First-principles data

crystal  symmetry  system  theory  remark  ω_max(Γ) [cm^-1]  expt.
titanium nitride (TiN)  -  +3% strain along [001], no Poisson relaxation  PET-OMat-S (machine-learned potential)  without LO-TO splitting  482  -
strontium bismuth titanium oxide (SrBi2TiO6)  R32  -  PET-OMat-S (machine-learned potential)  without LO-TO splitting  692  -
YSc2N3  P4/mmm  -  PET-MAD-S 1.6 (machine-learned potential)  without LO-TO splitting  622  -
half-Heusler TiCoSb  F-43m  under an applied pressure of 4 GPa  DFT (PBEsol)  without LO-TO splitting  277  TiCoSb (half-Heusler, F-43m) at ambient pressure: highest zone-centre phonon = 264 cm⁻¹ (300 K, Raman spectroscopy)
Sc2InAl2N5  I4/mmm  -  MACE-MPA-0+D3(BJ) (machine-learned potential)  without LO-TO splitting  748  -
MgZnO2  P3m1  -2% uniaxial strain along [0001]  rigid-ion Morse (force field)  without LO-TO splitting  636  -
As1 B3 P1 Sb1  Cm  -  DFT (PBEsol)  without LO-TO splitting  761  -
In3 S1 Te2  I4/mmm  -  MACE-MPA-0 (machine-learned potential)  without LO-TO splitting  168  -
Cs-Sr compound Cs3Sr  Pm-3m  -  optB88-vdW  without LO-TO splitting  53  -
ordered Mg0.5Hg0.5Se  P3m1  -2.25% uniaxial strain parallel to [1-100]  DFT (PBEsol)  without LO-TO splitting  274  -
ordered Si0.75Sn0.25  P-4m2  (001) biaxial strain, ε = -0.8%  r2SCAN meta-GGA  without LO-TO splitting  465  -
thallium nickel antimonide (TlNiSb2)  P-4m2  -  DFT (PBEsol)  without LO-TO splitting  281  -
In2GaSb3  Imm2  -  DFT (PBEsol)  without LO-TO splitting  204  -
ordered Sc0.5Ga0.5N  R-3m  -  DFT (PBE)  without LO-TO splitting  645  -
ordered In0.5Ga0.5Se  -  atomically thin sheet  DFT-LDA  without LO-TO splitting  276  -
Br2 Cs3 I1  P-6m2  -  DFT-LDA  without LO-TO splitting  108  -
thorium osmium boride (ThOs2B2)  Fddd  (010) biaxial strain, ε = +0.5%  DFT (PBEsol)  without LO-TO splitting  808  -
Co2Pd2SiGe  Pm  -  PET-OMat-S (machine-learned potential)  without LO-TO splitting  396  -
ordered Ge0.25Si0.75  R3m  -  DFT-LDA  without LO-TO splitting  502  Ge0.25Si0.75 (diamond-type random alloy, Fd-3m): highest zone-centre phonon = 502 cm⁻¹ (film, 300 K, Raman scattering)
tetragonal BaTiO3  -  (110) biaxial strain, ε = +2%  rigid-ion Morse (force field)  doubtful; without LO-TO splitting  640  unstrained BaTiO3 (P4mm): highest zone-centre phonon = 515 cm⁻¹ (single crystal, Raman)
SnSi7  Pm  +1.5% biaxial strain in the (100) plane  r2SCAN meta-GGA  without LO-TO splitting  492  -
Ti-Ta-Nb-Co compound TiTaNbCo9  P4mm  -  MACE-MPA-0 (machine-learned potential)  without LO-TO splitting  272  -
rutile MgF2  -  (001) biaxial strain, ε = -1.2%  DFT (PBEsol)  without LO-TO splitting  516  unstrained MgF2 (rutile, P42/mnm): highest zone-centre phonon = 511.2 cm⁻¹ (single crystal, 300 K, Raman spectroscopy)
ordered Ga0.75Al0.25As  P3m1  +3.6% uniaxial strain parallel to [0001]  rev-vdW-DF2  without LO-TO splitting  339  -
B2 CoFe  -  -  DFT (PBEsol)  without LO-TO splitting  249  -
cubic CdSe  F-43m  -  DFT (PBEsol)  without LO-TO splitting  167  zone-centre TO phonon = 169 cm⁻¹ (zincblende, 300 K)
yttrium aluminum oxide (YAlO3)  R-3c  (0001) in-plane biaxial strain of +2.25%, no out-of-plane cell relaxation  r2SCAN meta-GGA  without LO-TO splitting  730  -
Ca1 F1 H1  F-43m  -  DFT-LDA  without LO-TO splitting  944  -
ordered Hg0.5Zn0.5S  P3m1  +1.6% strain along [0001], no Poisson relaxation  PET-MAD-S 1.6 (machine-learned potential)  without LO-TO splitting  312  -
B2 VRu  Pm-3m  -  r2SCAN meta-GGA  without LO-TO splitting  56  -
Cs4BiVCl12  R-3m  -  MACE-MPA-0 (machine-learned potential)  without LO-TO splitting  334  -
ordered Sn0.5Si0.5O2  P2  -  SevenNet-0+D3(BJ) (machine-learned potential)  without LO-TO splitting  1030  -